{"formula": "Si3CGe2", "sg": "P3m1, no. 156", "case": "under an applied pressure of 4 GPa", "xc": "GFN1-xTB (tight binding)", "average volume per atom [Å³/atom]": 18}
{"formula": "In2Zn3S6", "sg": "P3m1, no. 156", "case": "(0001) plane strained biaxially by +3.6%", "xc": "r²SCAN+D4", "average volume per atom [Å³/atom]": 22, "measured": "unstrained In2Zn3S6 (P3m1): volume 22.29 Å³/atom (diffraction)"}
{"formula": "Li2O (lithia)", "sg": "Pn-3m, no. 224", "xc": "DFT-LDA", "average volume per atom [Å³/atom]": 11, "measured": "Li2O (Fm-3m): volume 8.19 Å³/atom (diffraction)"}
{"formula": "cubic perovskite NbSrO3", "sg": "Pm-3m, no. 221", "case": "(001) plane strained biaxially by +1%", "xc": "DFT (PBE)", "average volume per atom [Å³/atom]": 14, "measured": "unstrained NbSrO3 (Pnma): volume 13.07 Å³/atom (diffraction)"}
{"formula": "rutile NbO2", "sg": "P42/mnm", "xc": "SevenNet-l3i5 (machine-learned potential)", "average volume per atom [Å³/atom]": 12, "measured": "NbO2 (I41/a): volume 11.72 Å³/atom (diffraction)"}
{"formula": "Al3Zr2C4", "sg": "P63/mmc, no. 194", "xc": "MACE-MPA-0 (machine-learned potential)", "average volume per atom [Å³/atom]": 12}
{"formula": "Al3Rh", "sg": "Pm-3m, no. 221", "case": "+2% [111] uniaxial strain", "xc": "DFT (PBEsol)", "average volume per atom [Å³/atom]": 14}
{"formula": "Sn2Cr", "sg": "Fddd, no. 70", "xc": "MACE-MPA-0 (machine-learned potential)", "remark": "not the ground state", "average volume per atom [Å³/atom]": 20, "measured": "volume 19.60 Å³/atom (diffraction)"}
{"formula": "ordered Cd0.5Zn0.5O", "sg": "Cm, no. 8", "case": "initial structure: Cm (No. 8), variant 1", "xc": "DFT (PBEsol)", "average volume per atom [Å³/atom]": 14}
{"formula": "SnHfSi2O8", "sg": "I-4m2, no. 119", "case": "(001) plane strained biaxially by -1.2%", "xc": "DFT (PBEsol)", "average volume per atom [Å³/atom]": 11}
{"formula": "TiAlSnLaO6", "sg": "F-43m, no. 216", "xc": "DFT-LDA", "average volume per atom [Å³/atom]": 11}
{"formula": "VNbTi2N4", "sg": "R3m, no. 160", "xc": "GFN1-xTB (tight binding)", "average volume per atom [Å³/atom]": 8}
{"formula": "Te (tellurium)", "sg": "P3121, no. 152", "xc": "DFT-LDA", "average volume per atom [Å³/atom]": 31, "measured": "volume 33.99 Å³/atom (diffraction)"}
{"formula": "W (tungsten)", "xc": "PW91", "average volume per atom [Å³/atom]": 16, "measured": "volume 15.85 Å³/atom (diffraction)"}
{"formula": "SnGeSi2O8", "sg": "Imm2", "case": "+1.2% biaxial strain in the (100) plane", "xc": "DFT (PBEsol)", "average volume per atom [Å³/atom]": 10}
{"formula": "InN (indium(III) nitride)", "xc": "DFT (PBE)", "average volume per atom [Å³/atom]": 16, "measured": "volume 15.39 Å³/atom (diffraction)"}
{"formula": "tetragonal perovskite BTO", "xc": "DFT (PBEsol)", "remark": "doubtful", "average volume per atom [Å³/atom]": 13, "measured": "volume 12.81 Å³/atom (298 K, diffraction)"}
{"formula": "IrTiSi2", "sg": "P21/m, no. 11", "case": "(001) plane strained biaxially by +1%", "xc": "DFT (r2SCAN)", "average volume per atom [Å³/atom]": 14}
{"formula": "PbGaCa2", "sg": "Amm2, no. 38", "xc": "DFT (PBEsol)", "average volume per atom [Å³/atom]": 28}
{"formula": "AuLi2Ge", "sg": "F-43m, no. 216", "case": "under an applied pressure of 4.5 GPa", "xc": "DFT (PBEsol)", "average volume per atom [Å³/atom]": 14, "measured": "AuLi2Ge (F-43m) at ambient pressure: volume 14.68 Å³/atom (diffraction)"}
{"formula": "Hf3N4", "sg": "Fd-3m", "xc": "DFT (PBE)", "average volume per atom [Å³/atom]": 13, "measured": "Hf3N4 (I-43d): volume 10.75 Å³/atom (diffraction)"}
{"formula": "Mo3WS6Se2", "sg": "P3m1, no. 156", "case": "(0001) plane strained biaxially by +4.5%", "xc": "PBE+D3(BJ)", "average volume per atom [Å³/atom]": 19}
{"formula": "MnGd2BaO5", "sg": "P4/mbm, no. 127", "xc": "PBE+U", "average volume per atom [Å³/atom]": 15}
{"formula": "LaHO2", "sg": "P21/m, no. 11", "case": "(001) plane strained biaxially by -3%", "xc": "DFT (PBEsol)", "average volume per atom [Å³/atom]": 13}
{"formula": "BaPbHf2O6", "sg": "P4/mmm", "case": "-2.4% biaxial strain in the (001) plane", "xc": "DFT (PBE)", "average volume per atom [Å³/atom]": 14}
{"formula": "GaLiAsCl", "sg": "I212121, no. 24", "case": "(010) plane strained biaxially by -1%", "xc": "PET-MAD-S 1.6+D3(BJ) (machine-learned potential)", "average volume per atom [Å³/atom]": 22}
{"formula": "ZnPdTi2", "sg": "P4/mmm, no. 123", "case": "(001) plane strained biaxially by -3%", "xc": "AM05", "average volume per atom [Å³/atom]": 15}
{"formula": "MoAs", "sg": "I41md", "xc": "r²SCAN+rVV10", "average volume per atom [Å³/atom]": 16}
{"formula": "AlScInN3", "sg": "C2/m", "case": "C2 order with 57% unlike pairs", "xc": "PET-OMat-S (machine-learned potential)", "average volume per atom [Å³/atom]": 11}
{"formula": "GaIn4N2As3", "sg": "R3m, no. 160", "xc": "DFT (PBE)", "average volume per atom [Å³/atom]": 23}
{"formula": "HgCd3Se2Te2", "sg": "Pmm2, no. 25", "case": "(001) plane strained biaxially by -2%", "xc": "MACE-MPA-0 (machine-learned potential)", "average volume per atom [Å³/atom]": 33}
{"formula": "gamma-germanium(IV) nitride", "sg": "Fd-3m, no. 227", "xc": "DFT (PBEsol)", "average volume per atom [Å³/atom]": 10}